First-principles data

Within revTPSS, tetragonal MnPtSn in P4$_{2}$/mmc is found to have a net magnetic moment μ of 1.46 μ_B/atom. Measurements on MnPtSn (F-43m) find a net moment of 1.14 μB/atom.